{"compound": "KSiH3", "space_group": "P21/m", "method": "SCAN+rVV10", "volume [Å³ per atom]": 15, "measured": "KSiH3 (Pnma): volume 16.26 Å³/atom (diffraction)"}
{"compound": "Sn7C", "space_group": "P-43m, #215", "method": "TM", "density of states within about 0.2 eV of the Fermi level [states/eV per atom]": 0.330}
{"compound": "Ta5Pt2", "space_group": "I4/mmm, #139", "method": "SOGGA", "remark": "without LO-TO splitting", "highest zone-center phonon frequency [cm⁻¹]": 179}
{"compound": "TiVGe", "space_group": "P4/nmm, #129", "method": "mBEEF", "formation energy [eV per atom]": -0.6}
{"compound": "Cd2Pb3S3Se2", "space_group": "Imm2, #44", "method": "r2SCAN", "volume [Å³ per atom]": 33}
{"compound": "InTlAl3Sb5", "space_group": "Imm2", "method": "PET-OMat-S (machine-learned potential)", "bulk modulus [GPa]": 42}
{"compound": "GaAl2P2Sb", "space_group": "I-4m2, #119", "system": "-3.6% strain applied along the [001] axis", "method": "HSE06", "theoretical band gap [eV]": 1.6}
{"compound": "wurtzite BeS", "space_group": "P63mc", "method": "PET-OMat-S (machine-learned potential)", "volume [Å³ per atom]": 15}
{"compound": "CdHg5Te6", "space_group": "P3m1, #156", "method": "CHGNet 0.3.0 (machine-learned potential)", "remark": "without LO-TO splitting", "highest zone-center phonon frequency [cm⁻¹]": 116}
{"compound": "CrTiSi2C4", "space_group": "P3m1, #156", "method": "PBEsol", "net magnetic moment [μB per atom]": 0.2}
{"compound": "OsPdSb", "space_group": "F-43m, #216", "method": "HSE06", "theoretical band gap [eV]": 0.0}
{"compound": "ZnSiN2", "space_group": "R-3m, #166", "system": "pressurized to 6 GPa", "method": "PBEsol", "lowest optical phonon at the zone centre (negative if imaginary) [cm⁻¹]": 110.5, "mean lattice thermal conductivity at 300 K [W/(m K)]": 16.08, "lattice thermal conductivity across the c axis at 300 K [W/(m K)]": 20.19, "mean lattice thermal conductivity at 300 K with a single isotope of each element [W/(m K)]": 16.58}